| Formula | Symmetry | Case | Theory | Remark | Result | lab value |
|---|---|---|---|---|---|---|
| Ti2CN | Cm | - | DFT (PBEsol) | - | mass density 5.271 g cm⁻³; mean nearest-neighbour distance 2.110 Å; a 15.60 Å; unit cell dimension b 3.005 Å; lattice constant c 5.205 Å; conventional unit cell angle β 109.5 degrees | - |
| cubic BaZrO3 | - | (110)-plane biaxial strain: +2.4%, cell clamped out of plane | CHGNet 0.3.0 (machine-learned potential) | - | strain energy E_s 18.54 meV atom⁻¹; direction-averaged in-plane stress σ_ip (positive for tension) 7.441 GPa | - |
| PbSnO2Se | P4/mmm | - | DFT (LDA) | - | formation energy -0.84 eV per atom | - |
| MoSi3C4 | Cm | -2% strain applied along the [001] axis | DFT (PBE) | - | strain energy E_s 4.579 meV atom⁻¹; uniaxial stress σ (positive in tension) -6.539 GPa | - |
| MgIn | Pm-3m | - | MACE-MPA-0 (machine-learned potential) | without LO-TO splitting | highest phonon wavenumber at q = 0 (without LO–TO splitting) 154 cm^-1 | - |
| Hf2SiNb2N5 | Immm | - | WC | - | density of states within about 0.2 eV of the Fermi energy 0.361 states/eV per atom | - |
| GaSb-I | - | (001)-plane biaxial strain: +4.5%, cell clamped out of plane | MACE-MPA-0 (machine-learned potential) | - | minimum optical phonon frequency ω_min at the Γ point (imaginary modes negative) 176.4 cm^-1 | - |
| Gd3RhGeSi | Pnma | - | PBE+U | - | calculated band gap on the k-point mesh, which may exceed the true gap (0 if below 0.1 eV) 0.00 eV | - |
| MnCoPtNi | Pmmm | - | DFT (PBEsol) | - | density of states within about 0.2 eV of the Fermi energy 1.116 states/eV per atom; spin polarization ratio near the Fermi energy 32.76 %; largest local magnetic moment (spin contribution) 2.783 μ_B | - |
| Ca2N | R-3m | - | DFT (PBE) | - | density of states within about 0.2 eV of the Fermi energy 0.305 states/eV per atom; mean carrier speed at the Fermi energy 4.565 10⁵ m/s; free-carrier plasma energy averaged over all directions 2.652 eV; basal-plane Drude plasma energy ħω_p 3.181 eV; Drude plasma frequency for light polarized along c 0.925 eV; directionally averaged resistivity–mean free path product 32.30 10⁻¹⁶ Ω m² | plasma energy = 2.78 eV (Drude-Lorentz fit to reflectivity) |
| CO2 | C2/c | - | DFT (PBEsol) | - | average volume per atom 6.9 Å^3/atom | CO2 (Pa-3): volume = 14.82 Å³/atom (150 K, diffraction) |
| Te3MoO12 | Im-3m | - | HSE06@PBE | - | calculated E_g^dir 2.016 eV | - |
| Sr2CdSn3O9 | P4/mmm | under 4.5 GPa | DFT (PBEsol) | - | calculated E_g^dir 2.189 eV | - |
| Ca4Al2TaNbO12 | I4/mmm | - | MACE-MPA-0 (machine-learned potential) | - | average volume per atom 12.0 Å^3/atom | - |
| Sc2MnSiN4 | P-6m2 | - | DFT (PBE) | - | net magnetization 0.55 Bohr magnetons per atom | - |
| RuTiCN | P3m1 | - | SevenNet-l3i5 (machine-learned potential) | - | minimum optical phonon frequency ω_min at the Γ point (imaginary modes negative) -60.38 cm^-1 | - |